Computed values

[DFT (PBEsol)] K3ClBr2 (No. 164), at 0.5 GPa: V/N = 32.6 Å³ per atom
[rev-vdW-DF2] CoPtW2P4 (No. 164): formation energy per atom = -0.44 eV per atom
[PBEsol+SOC] L12 Mn3Ge (No. 221): magnetic moment per atom = 1.78 μB per atom; vs expt.: Mn3Ge (D0_22, I4/mmm): saturation moment per atom 0.23 μB (298 K, composition Mn3.4Ge)
[HSE06 hybrid DFT] Mg3Ga2O6 (No. 160), -0.8% biaxial strain in the (0001) plane: computed VBM–CBM gap = 4.35 eV
[HSE06 hybrid DFT] Zr2TiN3 (No. 71): V/N = 11.1 Å³ per atom
[DFT (PBEsol)] CdNbPd2 (P4/mmm): K_0 = 169 GPa
[DFT (PBEsol)] Ca4MgSe5 (No. 166): electron effective mass = 0.40 m_e
[EAM (force field)] Mo2Co (No. 140): K_0 = 252 GPa
[rVV10] copper(III) fluoride (No. 12): largest local spin magnetic moment μ_spin = 1.098 μB
[PET-MAD-S 1.6 (machine-learned potential)] WPd2 (No. 71): formation energy per atom = -0.02 eV per atom
[r2SCAN meta-GGA] CdAl4P4S (No. 160): computed VBM–CBM gap = 2.08 eV
[DFT-LDA] B3 magnesium telluride, -1.2% uniaxial strain along [001]: computed VBM–CBM gap = 2.38 eV; vs expt.: unstrained MgTe (zincblende, F-43m): band gap 3.4 eV (direct, low temperature)
[HSE06+D3(BJ)] ZrTi2S3Se3 (No. 156): formation energy per atom = -1.48 eV per atom
[HSE12s] Cs2RbKF4 (No. 10), on the lattice of Cs2RbTlF4: computed VBM–CBM gap = 7.76 eV
[r2SCAN+rVV10] 1T-tantalum diselenide: softest optical mode frequency at q = 0 (negative if unstable) = 153.4 cm^-1
[DFT (PBEsol)] NiSnF6 (R-3), -3% uniaxial strain along [0001], other dimensions held (remark: without LO-TO splitting): highest phonon wavenumber at q = 0 (without LO–TO splitting) = 581 cm^-1
[r2SCAN meta-GGA] CsScGeBr6 (No. 149), at 1 GPa: computed VBM–CBM gap = 2.95 eV
[SevenNet-l3i5 (machine-learned potential)] OsPt4 (No. 87): V/N = 15.3 Å³ per atom
[r2SCAN meta-GGA] Mg3Pt2Au (No. 123), -0.75% biaxial strain in the (110) plane: softest optical mode frequency at q = 0 (negative if unstable) = 60.45 cm^-1
[r2SCAN meta-GGA] Cu4SiGeS6 (No. 8): mean distance d_avg of the 4 nearest atoms from the S site = 2.267 Å
[DFT (PBEsol)] As3BN4 (No. 215): V/N = 11.7 Å³ per atom
[DFT (PBEsol)] SrPtAl (P-62m), on the lattice of CaPtAl: electronic DOS in a window of about ±0.2 eV centered on the Fermi energy = 0.494 states/eV per atom
[HISS] Cs2ZnSi (No. 63): electron effective mass = 0.47 m_e
[r2SCAN meta-GGA] cubic manganese hexafluorozirconate, -0.5% biaxial strain in the (001) plane (remark: without LO-TO splitting): highest phonon wavenumber at q = 0 (without LO–TO splitting) = 647 cm^-1
[r2SCAN meta-GGA] Ba6S5 (No. 12): V/N = 36.3 Å³ per atom
[PET-OMat-S (machine-learned potential)] CrMoSi3C5 (No. 160): formation energy per atom = 0.15 eV per atom
[PET-OMAD-S (machine-learned potential)] RbZnScBr6 (No. 149) (remark: without LO-TO splitting): highest phonon wavenumber at q = 0 (without LO–TO splitting) = 261 cm^-1
[r2SCAN meta-GGA] zinc oxide (No. 156), +1.2% biaxial strain in the (0001) plane: V/N = 12.0 Å³ per atom; vs expt.: unstrained ZnO (P63mc): volume 11.90 Å³/atom (298 K, diffraction)
[r2SCAN meta-GGA] InGaAlP3 (P63mc): static ε_r = 11.0
[r2SCAN meta-GGA] Rb2InLaI6 (No. 146), at 1 GPa: V/N = 46.6 Å³ per atom
[PET-OMAD-S (machine-learned potential)] Ag7Pt (Fm-3m): V/N = 16.3 Å³ per atom
[DFT-LDA] MgLa2Al (Fm-3m), on the lattice of MgY2Al (remark: without LO-TO splitting): highest phonon wavenumber at q = 0 (without LO–TO splitting) = 252 cm^-1